DFT results

With PBEsol, we obtain for the (010) surface of Cs2Cd2SPo2 (C2/m) (11.8 Å film) a calculated energy gap of 1.37 eV.
With HSE06, we obtain for Be2GeSiAs4 (I-4) a calculated energy gap of 1.28 eV.
With HSE06, we obtain for a (110)-oriented surface of Heusler ScPd2Al (Fm-3m) (6.7 Å thin film) a calculated energy gap of 0.00 eV.
Calculations on BaCaTiSe4 (P21/m) with LDA yield a calculated energy gap of 1.48 eV.
With HSE06, we obtain for Ba2ZnBi2 (Cmc21) a calculated energy gap of 0.29 eV.
With SG4, we obtain for LaCuNiGe2 (I-4m2) a calculated energy gap of 0.00 eV.
With r2SCAN, we obtain for Sr2Te3Se3 (Cm) a calculated energy gap of 1.18 eV.
Calculations on a (001)-oriented surface of Nb2B3 (Cmcm) (6.2 Å thin film) with optPBE-vdW yield a calculated energy gap of 0.00 eV.
With HSE06, we obtain for the (010) surface of TiV2C2 (Immm) (6.0 Å film) a calculated energy gap of 0.00 eV.
With r2SCAN, we obtain for a (001)-oriented surface of MoAl (Fd-3m) (9.3 Å thin film) a calculated energy gap of 0.00 eV.
Calculations on a (001)-oriented surface of rock salt KBr (Fm-3m) (19.7 Å thin film) with PBEsol yield a calculated energy gap of 4.37 eV. In the lab, bulk KBr (Fm-3m) shows an optical gap of 6.7 eV (lowest absorption peak).
Calculations on the (010) surface of Ba4PI5 (C2/m) (9.7 Å film) with optB88-vdW yield a calculated energy gap of 1.75 eV.
With HSE06, we obtain for the (100) surface of TaVSi (P4/nmm) (8.8 Å film) a calculated energy gap of 0.00 eV.
Calculations on a (111)-oriented surface of Pt3O4 (Pm-3n) (8.1 Å thin film) with LDA yield a calculated energy gap of 0.00 eV.
Calculations on Ag6AsPO6 (R3) with r2SCAN yield a calculated energy gap of 1.69 eV.
Calculations on Cd4ZnSeTe4 (R3m) with HSE06 yield a calculated energy gap of 1.27 eV.
With HSE06+D3(BJ), we obtain for a sheet of AsP3 (Pm) (1 ML) a calculated energy gap of 2.54 eV.
Calculations on Ag2CO3 (P21/m) with LDA yield a calculated energy gap of 0.42 eV. In experiments on it, the band gap is 2.5 eV (monoclinic).
With HSE06, we obtain for Ag4Pd2InSb (Immm) a calculated energy gap of 0.00 eV.
Calculations on the (111) surface of Co (Fm-3m) (10.0 Å film) with PBEsol+DMFT yield a calculated energy gap of 0.00 eV. Experimentally, bulk Co (A1, Fm-3m) has a band gap of 0 eV (metallic, no gap).
With HSE06, we obtain for Ca2AlGa7 (C222) a calculated energy gap of 0.00 eV.
With HSE06, we obtain for KCuC2 (P4/mmm) a calculated energy gap of 3.03 eV.
Calculations on a sheet of CrSeBr (P3m1) (1 ML) with rMS-RPBEl yield a calculated energy gap of 1.86 eV.
Calculations on the (010) surface of IrNiGe2 (Pmc21) (11.9 Å film) with LDA (VWN) yield a calculated energy gap of 0.00 eV.
Calculations on a (110)-oriented surface of MgRuCoSi (F-43m) (10.3 Å thin film) with HISS yield a calculated energy gap of 0.00 eV.
Calculations on InSe (P-1) with HSE06+D3 (remark: doubtful: it relaxed to a cell whose proportions differ from the given one's by over 8%) yield a calculated energy gap of 1.89 eV. In experiments on InSe (phase not stated), the band gap is 1.27 eV (single crystal, n-type, long-wavelength photoresponse cut-off, photocurrent spectrum cut-off).
Calculations on a (110)-oriented surface of high-pressure orthorhombic FeP4 (8.9 Å thin film) with HSE06 yield a calculated energy gap of 1.84 eV. As measured, bulk FeP4 (monoclinic, P21/c) has a band gap of 0.32 eV (300 K, thermal gap, twice the resistivity activation energy, resistivity vs temperature).
With r2SCAN, we obtain for the (11-20) surface of YbZn2As2 (P-3m1) (6.2 Å film) (remark: doubtful: the gap is so narrow that the bands may be crossed or inverted) a calculated energy gap of 0.03 eV.
Calculations on a (010)-oriented surface of Lu2Pt (Pnma) (6.9 Å thin film) with r2SCAN yield a calculated energy gap of 0.00 eV.
Calculations on Hf2Au2In (P42/mnm) with HSE06 yield a calculated energy gap of 0.00 eV.
With r2SCAN+rVV10, we obtain for Cr4AgZnTe5Se3 (Cm) a calculated energy gap of 0.00 eV.
Calculations on Rb6TeSF2 (Fm-3m) with mBJ yield a calculated energy gap of 3.83 eV.